Calculations on Cs2SeBrF6 in Fm-3m with optB88-vdW yield a volume of 22 Å³/atom.
With MACE-MPA-0 (machine-learned potential), we obtain for Pt2Cu3Al3 in P-6m2 a volume of 15 Å³/atom.
With rev-vdW-DF2, we obtain for CuBiH4 in Cmmm (at 4 GPa) a volume of 11 Å³/atom.
In the lab, unstrained MnNi3 (Pm-3m) shows a volume of 11.60 Å³/atom (diffraction). Calculations on MnNi3 in Pm-3m (under biaxial strain of +0.8% in the (110) plane) with MACE-MPA-0 (machine-learned potential) yield a volume of 12 Å³/atom.
With r2SCAN, we obtain for Ca3SeTe2 in P-6m2 a volume of 31 Å³/atom.
Calculations on Ru3Ir in P-3m1 (under biaxial strain of +1% in the (11-20) plane) with PET-OMat-S (machine-learned potential) yield a volume of 14 Å³/atom.
As measured, SiO2 (P3221) at ambient pressure has a volume of 12.56 Å³/atom (diffraction). With PBEsol, we obtain for SiO2 in I4/mmm (at p = 6 GPa) a volume of 17 Å³/atom.
Calculations on Zr2MoSnTe8 in P2/m with WC yield a volume of 29 Å³/atom.
With PBEsol, we obtain for ScBP2 in Amm2 (at p = 8 GPa) a volume of 14 Å³/atom.
Calculations on ordered Ta0.5Nb0.5N in P-6m2 (P-6m2-type order, 25% pairs of dissimilar atoms) with PBE yield a volume of 11 Å³/atom.
With optB88-vdW, we obtain for AlB2-type NbB2 in P6/mmm (under biaxial strain of +1.2% in the (0001) plane) a volume of 10 Å³/atom.
Calculations on Sr2NbTiO6 in P4/mmm with PET-OMat-S (machine-learned potential) yield a volume of 13 Å³/atom.
Calculations on Mn6PtAl2 in P-62m (at p = 15 GPa) with PET-OMat-S (machine-learned potential) yield a volume of 12 Å³/atom.
With PBE, we obtain for CoNi2Cu2 in R3m (under biaxial strain of -0.5% in the (0001) plane) a volume of 11 Å³/atom.
As measured, ZnS (P63mc) has a volume of 19.81 Å³/atom (diffraction). Calculations on rock-salt ZnS in Fm-3m with CHGNet 0.3.0 (machine-learned potential) yield a volume of 17 Å³/atom.
With PET-MAD-S 1.6 (machine-learned potential), we obtain for CsRbPtCl6 in F-43m (at p = 4 GPa) a volume of 25 Å³/atom.
In experiments on PbF4 (I4/mmm) at ambient pressure, the volume is 14.48 Å³/atom (diffraction). Calculations on PbF4 in I4/mmm (at 2 GPa) with PET-OMat-S+D3(BJ) (machine-learned potential) yield a volume of 14 Å³/atom.
With PBE, we obtain for SnGeO4 in Cmmm (+1.5% biaxial strain in the (010) plane) a volume of 11 Å³/atom.
With rev-vdW-DF2, we obtain for Sn3PtSe8 in P-3m1 (under biaxial strain of +0.8% in the (0001) plane) a volume of 25 Å³/atom.
Experiment gives unstrained Ge (Fd-3m) a volume of 22.63 Å³/atom (diffraction). Calculations on hexagonal-diamond Ge in P63/mmc (uniaxially strained by +3% along [11-20]) with r2SCAN yield a volume of 23 Å³/atom.
With PBE, we obtain for Na2NbBiO6 in R-3 a volume of 13 Å³/atom.
Calculations on Nb3Mo4 in C2/m with PET-OMAD-S (machine-learned potential) yield a volume of 16 Å³/atom.
In experiments on unstrained PbTiO3 (P4mm), the volume is 12.66 Å³/atom (90 K, diffraction). Calculations on tetragonal perovskite PbTiO3 (under biaxial strain of +1.2% in the (100) plane) with PET-MAD-S 1.6 (machine-learned potential) yield a volume of 13 Å³/atom.
Experimentally, PbHfO3 (Pbam) has a volume of 14.12 Å³/atom (diffraction). Calculations on cubic perovskite PbHfO3 (starting symmetry: Pmmm) with PBE yield a volume of 14 Å³/atom.
Calculations on zinc-blende Si0.5Sn0.5 with WC yield a volume of 27 Å³/atom.
Calculations on ordered ZnSe0.5Te0.5 in P-4m2 with PBE yield a volume of 26 Å³/atom.
With PW91, we obtain for GaAlPSb in R3m a volume of 25 Å³/atom.
Calculations on Rb8SnGeS8 in F-43m (uniaxially strained by +1% along [001]) with MACE-MPA-0 (machine-learned potential) yield a volume of 34 Å³/atom.
Calculations on Li2BiVS6 in R-3 with PET-OMat-S (machine-learned potential) yield a volume of 20 Å³/atom.
Calculations on TiMo3Se8 in Imm2 with rev-vdW-DF2 yield a volume of 21 Å³/atom.
With rVV10, we obtain for NbMoTe4 in P-6m2 a volume of 27 Å³/atom.
Calculations on Ag3CuNi2Sn2 in Pm with PBEsol yield a volume of 16 Å³/atom.